Computed values

Neutral interstitial F (Fᵢ) in CdZrF₆ [Fm3̄m] (supercell of 32 atoms) was studied in DFT (LDA), where its net spin moment of the cell equals 1 μB and its largest spin moment on one atom equals 0.712 μB.

Within LDA (VWN), ErGa [Cmcm] is found to have a density of states within about 0.2 eV of the Fermi level of 8.765 states/eV per atom, a mean Fermi velocity of 0.297 10⁵ m/s, a spin polarisation near the Fermi level of -91.77 % and a largest spin moment on one atom of 2.465 μB. In the lab, it shows an ordered moment of 8.7 μB (for Er, 3 K, high-resolution neutron powder diffraction).

TiVGe [Pnma] was studied in rMS-RPBEl (remark: doubtful: it includes the strain energy of another functional's geometry), where its formation energy equals -0.63 eV per atom.

Hf₄NiSi [I422] was studied in DFT (r2SCAN), where its density of states within about 0.4 eV of the Fermi level equals 0.982 states/eV per atom.

Within hybrid DFT (HSE06), MgPb₇Se₈ [C2/m] is found to have a calculated widest gap near the Fermi level of 0.988 eV and a calculated gap between filled and empty levels of 0.988 eV.

A (001) slab of TaPd₂ (roughly 12 Å in thickness, outermost Pd sites occupied by Pt) was studied in hybrid DFT (HSE06), where its calculated band gap equals 0.00 eV.

Within DFT (r2SCAN), Sb substituting for Se (site 2 of 5) in Cd4Zn4S3Se5 [P3m1] (1 in 15) (remark: doubtful: the moment doesn't fit the electron count, so bands are partly filled on this k-mesh) is found to have a net spin moment of the cell of 0.750 μB and a largest spin moment on one atom of 0.231 μB.

Within r2SCAN+SOC, In on the Ag site (In_Ag) in Ba₃Au₃Ag₂ [P2₁/m] (site fraction 1/8) (remark: doubtful: it includes the strain energy of another functional's geometry) is found to have a substitution energy of -0.19 eV.